First-principles data

At the HSE06 level, Ag2InGaSeTe3 in P1, #1 (at 6 gigapascals) shows a theoretical E_g (direct) of 1.415 eV.

According to PBEsol, Sc3GaO in Pmmm has a softest optical mode frequency at q = 0 (negative if unstable) of 107.0 1/cm, an electron-phonon coupling constant λ of 0.314 and a 300 K electron mean free path of 5.837 nm.

At the HSE12s level, Y2FeZnC (yttrium iron zinc carbide) in P4/mmm, #123 (+2.4% axial strain in the [110] direction) shows a softest optical mode frequency at q = 0 (negative if unstable) of 69.00 1/cm.

At the r2SCAN-L level, InAlP2 (indium aluminum phosphide) in I-42d, #122 shows a theoretical bandgap of 1.92 eV. Experimentally, In0.5Al0.5P (zincblende random alloy, F-43m) has a smallest direct gap of 2.6 eV (film, low-temperature optical absorption).